| Compound | Space group | Case | Theory | Volume per atom [Å³ per atom] | observed |
|---|---|---|---|---|---|
| TiMgGa | P63/mmc | - | r²SCAN | 17.0 | - |
| Cu3In | Pm-3m | - | SG4 | 13.7 | - |
| TaVIr2 | P4/mmm | (3+3) SL | GGA-PBEsol | 14.6 | - |
| Nb5V5Pd2 | Pmmm | (1+1) SL | AM05 | 15.4 | - |
| LuHfMnNi2 | Pmmn | (2+2) SL | PET-OMat-S (machine-learned potential) | 16.3 | - |
| Ca2Al4SnGe | Cmmm | - | PET-OMAD-S (machine-learned potential) | 20.2 | - |
| Ba4CuAuAs2 | P4/mmm | 1 + 1 superlattice | SevenNet-0 (machine-learned potential) | 32.4 | - |
| MgAgHf2Zr2Pd2 | P4mm | 1 + 1 superlattice | PET-MAD-S 1.6 (machine-learned potential) | 19.6 | - |
| Hf2Ga | I4/mcm | - | GGA-PBEsol | 19.3 | volume 19.74 Å³/atom (diffraction) |
| Hf2Ti2In2AlGa | Pmm2 | (1+1) SL | GGA-PBEsol | 18.2 | - |
| Zn2Sn2Ge2P2BiAs | P1 | 2 + 2 superlattice | HSE | 23.4 | - |
| SbAs5 | Cm | - | PET-OMAD-S (machine-learned potential) | 22.3 | - |
| Pd2Pt2NiCu3 | P4mm | (1+1) SL | r²SCAN | 13.3 | - |
| TiRhCu | Cmcm | - | GGA-PBEsol | 13.5 | - |
| V2IrRh | Cmmm | (2+2) SL | GGA-PBEsol | 13.3 | - |
| Cs2BaSrSb2 | Pmma | (2+2) SL | r²SCAN | 50.8 | - |
| Mo | - | - | OFR2 | 15.5 | volume 15.59 Å³/atom (diffraction) |
| CdHfPd2 | Fm-3m | - | r²SCAN | 17.3 | - |
| CoPdNi2 | R-3m | - | r²SCAN | 11.8 | - |
| Rb2Al2AsP | P2/m | 1 + 1 superlattice | PET-OMat-S+D3(BJ) (machine-learned potential) | 26.0 | - |
| Nb2Ti2MoWCo2 | Pma2 | (2+2) SL | r²SCAN | 15.0 | - |
| BaPtInGe2 | I4mm | - | HISS | 23.2 | - |
| Cs2LaScCd2S6 | C2/m | (1+1) SL | SOGGA | 27.4 | - |
| Hf4IrNi2Zn | R-3m | - | r²SCAN | 16.7 | - |
| ScAlTe3 | Pmm2 | (2+2) SL | MS1 | 40.1 | - |
| ordered Cd0.5Hg0.5Te | P3m1 | (2+2) SL | PET-OMat-S+D3(BJ) (machine-learned potential) | 35.0 | - |
| LaPtCu2 | R3m | - | GGA-PBEsol | 18.9 | - |
| CsNiS2 | R-3m | - | HSE | 22.3 | - |
| NiAs-type TiSe | - | - | r²SCAN+rVV10 | 17.0 | volume 17.06 Å³/atom (diffraction) |
| Ga2Bi2SeS | Cm | 1 + 1 superlattice | rev-vdW-DF2 | 27.8 | - |
| rock-salt CdTe | Fm-3m | - | r²SCAN-L | 28.4 | CdTe (F-43m): volume 34.01 Å³/atom (diffraction) |
| L10 CoNi | - | (1+1) SL | GGA-PBEsol | 10.4 | - |